Simulation summary

Task: estimate the MS-B86bl result for AuPd4 [I4/mmm].
Answer: DOS near EF (about ±0.2 eV) 1.176 states/eV per atom

Q: What does r²SCAN give for CaLa₂Zn [P4mm]?
A: The cell parameter a is 3.704 Å, the unit-cell parameter c is 9.366 Å, the density is 4.952 g/cc and the mean NN distance is 3.319 Å.

Task: estimate the r²SCAN result for LaMo₂Si₂C [P4/mmm] (+0.8% uniaxial strain along [110]).
Answer: cell parameter a 4.246 Å, unit-cell parameter c 5.473 Å, density 6.715 g/cc, mean NN distance 2.340 Å, minimum first-shell distance around La 2.737 Å and longest La bond length in the first coordination shell 2.737 Å

Task: estimate the PET-OMAD-S (machine-learned potential) result for V₃Mo₂Ru [P4/mmm].
Answer: E_form -0.21 eV atom⁻¹

Q: What does r²SCAN give for Mg2Zn2Se3S [Pc]?
A: The Γ-point frequency of the computational cell's topmost phonon branch is 338.5 1/cm and the MgZnS₂–MgZnSe₂ mixing energy (Pna21 endmembers as reference) is 1.855 meV per atom.

Q: What does HSE06+D3(BJ) give for As2Sb2S3 [R-3m]?
A: The DOS near EF (about ±0.2 eV) is 0.077 states/eV per atom.

Task: estimate the r²SCAN result for In7N3As3Sb [Imm2] (-2.4% uniaxial strain along [001], other dimensions held).
Answer: frequency of the lowest Γ-point optical mode (negative values denote imaginary frequencies) 25.83 1/cm

Q: What does SevenNet-0 (machine-learned potential) give for La₂PtNiB₂N₂ [P4̄m2]?
A: The frequency of the lowest Γ-point optical mode (negative values denote imaginary frequencies) is 76.82 1/cm.

Q: What does HSE06 give for MgZn₅Se₆ [P3m1]?
A: The calculated lowest direct band-gap energy E_dir is 2.555 eV.

Task: estimate the GGA-PBEsol result for Pb₃HgSn₂S₆ [C2/m] (remark: doubtful: the gap is so narrow that the bands may be inverted).
Answer: electron effective mass m* 0.13 m0

Q: What does r²SCAN give for ordered Zn₀.₂₅Cd₀.₇₅As₂ [P3̄m1]?
A: The E_form is 0.10 eV atom⁻¹.

Q: What does LDA (VWN) give for CrAl5 [P6322]?
A: The DOS near EF (about ±0.4 eV) is 0.297 states/eV per atom.

Task: estimate the HSE06 result for In₅GaP₆ [P3m1].
Answer: calculated lowest direct band-gap energy E_dir 1.267 eV

Q: What does MACE-MPA-0 (machine-learned potential) give for Rb₂MnF₄ [I4/mmm] (remark: not the ground state)?
A: The atomic volume is 19.1 Å^3/atom.

Task: estimate the GGA-PBEsol result for LiGaSe2 [I-42d].
Answer: calculated lowest direct band-gap energy E_dir 2.121 eV
As measured, it has a band gap of 3.4 eV (powder, optical band gap).

Task: estimate the RPA@r2SCAN result for Ba₂ZrPbO₆ [Fm3̄m].
Answer: E_form -2.77 eV atom⁻¹

Task: estimate the LDA result for ordered BaGaAlSe₃.₅S₀.₅ [Cm] (remark: doubtful: it includes the strain energy of another functional's geometry).
Answer: E_form -1.20 eV atom⁻¹

Task: estimate the GGA-PBEsol result for TaMn₄Rh [F4̄3m] (remark: doubtful: the average over energy may be far from the value at the Fermi level itself, and can even change the other way).
Answer: DOS near EF (about ±0.2 eV) 0.976 states/eV per atom

Task: estimate the OFR2 result for Ti₄HfC₄ [I4/m].
Answer: E_form -0.99 eV atom⁻¹

Q: What does MACE-MPA-0 (machine-learned potential) give for Sr2AlNbO6 [I4/m] (remark: without LO-TO splitting)?
A: The highest optical phonon frequency at Γ is 792 1/cm.

Task: estimate the optPBE-vdW result for Mg3RuNi2In3 [P-62m].
Answer: DOS near EF (about ±0.2 eV) 0.554 states/eV per atom

Task: estimate the r²SCAN result for Hf4ZnAlC2 [P-6m2].
Answer: E_form -0.71 eV atom⁻¹

Task: estimate the r²SCAN result for HfGeO₄ [I4₁/amd].
Answer: electron effective mass m* 0.47 m0

Task: estimate the SCAN+rVV10 result for Pb2AlTaO6 [Fm-3m].
Answer: calculated lowest direct band-gap energy E_dir 3.045 eV